DFT results

With DFT-HSE06, we obtain for Sb2TeBr (space group R-3m) a theoretical band gap of 0.28 eV.
Calculations on Rb2Cu2PaSe4 (space group C2/m) with DFT-HSE06 yield a theoretical band gap of 1.68 eV.
Calculations on sodium bromite (NaBrO2) (space group P21/c) with DFT-r2SCAN yield a theoretical band gap of 2.46 eV.
With DFT-HSE06, we obtain for SrNi2As2 (space group I4/mmm) a theoretical band gap of 0.00 eV. As measured, it has a band gap of 0 eV (a metal, no gap).